{"compound": "N1 Ti1", "space_group": "P-6m2, No. 187", "method": "SCAN+rVV10", "average volume per atom [Å³/atom]": 10, "expt.": "N1 Ti1 (Fm-3m): volume 9.49 Å³/atom (diffraction)"}
{"compound": "O", "space_group": "P42/mnm", "system": "at 4 GPa", "method": "DFT (LDA)", "average volume per atom [Å³/atom]": 11}